Calculated properties

C3H9ClOPdS [#14] / r²SCAN+rVV10 / volume 10 Å³ per atom [measured: volume 10.75 Å³/atom (100 K, diffraction)]
Ba3Ag4Zn2 [C2/m] / r²SCAN / field gradient Vzz (Zn) 5.71 ×10²¹ V/m² / field gradient's asymmetry (Zn) 0.06 / quadrupole coupling size (Zn) 16.8 MHz / highest NQR line (Zn) 5.05 MHz